Compound & Symmetry & System & Method & Remark & Result & experiment \\
\hline
ThPt₂ & #227 & on the lattice of ThIr2 & MACE-MPA-0 (machine-learned potential) & - & incompressibility 220 GPa & - \\
YSc₂Ga₂N₅ & #44 & -1.6% uniaxial strain along [001] & r2SCAN meta-GGA & - & lattice parameter a 3.158 Å; unit-cell parameter b 4.618 Å; unit-cell parameter c 15.51 Å; volumetric mass density 5.700 g/cm3; avg. NN distance rNN 2.166 Å; shortest center-to-vertex distance in the Y coordination polyhedron 2.280 Å & - \\
Pd2SeTe & - & sheet & HSEsol & - & calculated band gap 0.0 eV & - \\
CaLa₂TiO₆ & #14 & -0.75% uniaxial strain along [010] & MACE-MPA-0 (machine-learned potential) & - & average volume per atom 14 Å³/atom & - \\
Mg2ZnO3 & Immm & +4.5% biaxial strain in the (001) plane, other dimensions held & DFT (PBEsol) & - & static relative permittivity 22 & - \\
Cd₃F₂Br₄ & #139 & - & SevenNet-0 (machine-learned potential) & without LO-TO splitting & highest optical phonon frequency at Γ 423 cm⁻¹ & - \\
Na3AsS4 & P-43m & - & DFT (PBEsol) & - & Voigt–Reuss–Hill shear modulus 3.04 GPa; Young's modulus E in the Hill approximation 8.18 GPa; C11 19.85 GPa; C12 3.16 GPa; C44 1.30 GPa & - \\
Ag & Fm-3m & - & DFT-LDA & - & C44 58.39 GPa & C44 = 44 GPa (fcc, single crystal) \\
CuCo2S4 & Fd-3m & - & DFT (PBEsol) & - & calculated band gap 0.0 eV & band gap = 0 eV (a metal, no gap) \\
GeS (germanium monosulfide) & - & 2D slab & r2SCAN meta-GGA & - & calculated band gap 2.1 eV & - \\
Sc₂HfO₅ & #36 & -1.2% uniaxial strain along [100] & WC & - & electron effective mass 1.75 m_e & - \\
LiTlIn2C2 & P-6m2 & - & DFT (PBEsol) & - & density of states within about 0.2 eV of the Fermi energy 0.229 states/eV per atom; Voigt–Reuss–Hill shear modulus 15.98 GPa; Young's modulus E in the Hill approximation 42.42 GPa; C11 75.50 GPa; C12 39.05 GPa; C13 23.54 GPa & - \\
Ge₂V₂Te₅ & #164 & P-3m1 order with 43% unlike pairs & r2SCAN+rVV10 & - & calculated band gap 0.0 eV & - \\
SrFeCO₂ & #123 & -4.5% uniaxial strain along [001], other dimensions held & DFT (PBEsol) & - & avg. NN distance rNN 2.016 Å; shortest center-to-vertex distance in the O coordination polyhedron 1.994 Å; longest center-to-vertex distance in the O coordination polyhedron 1.994 Å & - \\
fluorite CdF2 & Fm-3m & -3.6% biaxial strain in the (001) plane & DFT (PBE) & - & strain energy 21.02 meV atom⁻¹; avg. in-plane stress (+ = tension) -7.044 GPa & - \\
β-germanium nitride & - & -3.6% biaxial strain in the (0001) plane, other dimensions held & WC & - & calculated direct gap Eg,dir 2.689 eV & - \\
TiTaCN & #160 & at 2 GPa & DFT (PBEsol) & - & density of states within about 0.2 eV of the Fermi energy 0.312 states/eV per atom; average Fermi velocity 7.147 10⁵ m/s & - \\
Cr2WAlN4 & P3m1 & - & MACE-MPA-0 (machine-learned potential) & without LO-TO splitting & highest optical phonon frequency at Γ 581 cm⁻¹ & - \\
Ti₆AlSiC₄ & #187 & +2% biaxial strain in the (0001) plane & DFT (PBE) & - & perpendicular strain ε⊥ along the (0001) normal -1.015 % & - \\
W₄VN₅ & #87 & at 4.5 GPa & DFT (PBEsol) & - & spin polarisation in the vicinity of the Fermi level 54.23 % & - \\
Sr₃Ti₂HfO₉ & #123 & +2.25% biaxial strain in the (001) plane & DFT (PBE) & - & perpendicular strain ε⊥ along the (001) normal -1.102 % & - \\
BaCaSn₂O₆ & #38 & - & MACE-MPA-0 (machine-learned potential) & without LO-TO splitting & highest optical phonon frequency at Γ 721 cm⁻¹ & - \\
CaSrF2I2 & R-3m & - & PET-MAD-S 1.6+D3(BJ) (machine-learned potential) & - & formation enthalpy -3.0 eV/atom & - \\
BiInSb₂Te₆ & - & 2D slab, -1.2% biaxial strain in its plane & DFT (PBEsol) & - & avg. NN distance rNN 2.967 Å; distance between the outermost atomic planes 7.436 Å; shortest center-to-vertex distance in the Bi coordination polyhedron 2.963 Å; longest center-to-vertex distance in the Bi coordination polyhedron 3.213 Å & - \\